Computed values

orthorhombic La2 Mn4 Sn4 Y1 in Immm by PET-OMat-S (machine-learned potential) (remark: not the ground state) → E_f -0.33 eV/atom
tetragonal Ba3 Pt4 Sn4 in I-42m, Ca-for-Ba substitution (Ca_Ba), 1/9 substitution by PBEsol → mean density of states in a window of roughly ±0.4 eV centred on E_F 0.598 states/eV per atom
monoclinic Ga2 In2 O8 Sn1 in C2/m, neutral In antisite on the Ga site (In_Ga), supercell size: 39 atoms, reference: pure elements by PBEsol → formation enthalpy 0.84 eV
rhombohedral K1 Te2 Zr1(11-20) surface in R3m, 4.1-Å-thick slab by HISS+SOC (remark: doubtful: it includes the strain energy of another functional's geometry) → specific surface energy 0.27 J/m²
Ca5ZnIn4 in P4/mmm, (110) surface, 8.0 Å film by r²SCAN (remark: doubtful: the cells may differ in a second way, such as a distortion that only some of them made, so their differences needn't come from the stated change) → work function 3.47 eV
Zn4S2SeTe in I-4, neutral S-on-Se antisite, 32-atom cell, from the pure elements by optB88-vdW (remark: doubtful: it includes the strain energy of another functional's geometry) → formation enthalpy -0.59 eV
monoclinic As1 Ga1 In2 P2 in Cm, neutral In vacancy (V_In) (site 4 of 4), 36-atom supercell by HSE06 (remark: doubtful) → net μ_spin per cell 1 Bohr magnetons
Al7P3As4 in P1, S substituting for As (site 4 of 4), 1 in 8 by HSE06 → substitutional energy 0.47 eV
orthorhombic Al2 O5 Si1 in Cmcm by PBEsol → atomic volume 9.3 Å3/atom; vs experimental value: Al2 O5 Si1 (P-1): volume 9.17 Å³/atom (diffraction)
Zr2AlN in R-3m, (11-20) surface, 4.8 Å film by r²SCAN → mean density of states in a window of roughly ±0.2 eV centred on E_F 0.453 states/eV per atom
CoAu5 in P4/mmm, (101) surface, 11.1 Å film by HSE12s (remark: doubtful: it includes the strain energy of another functional's geometry) → specific surface energy 1.25 J/m²
MoWVReS8 in Cm by LDA (remark: doubtful: it includes the strain energy of another functional's geometry) → E_f -1.03 eV/atom
orthorhombic Pd1 V1(110) surface in Pnma, 3.9-Å-thick slab by PBEsol → mean density of states in a window of roughly ±0.2 eV centred on E_F 1.247 states/eV per atom
Nb4Sn3 in I4/mmm by mBEEF → calculated VBM–CBM gap 0.00 eV
monoclinic Ge2 N2 O1 in Cm, Ag-for-Ge substitution (Ag_Ge), 1/12 substitution by PBEsol (remark: doubtful: it relaxed to a cell whose proportions differ from the given one's by over 8%) → calculated largest spacing between adjacent energy levels near the Fermi level 1.708 eV, calculated electronic gap between occupied and empty levels 0.301 eV
FeZn2 in I41/amd, (001) surface, 5.4 Å film by HSE06 → calculated VBM–CBM gap 0.00 eV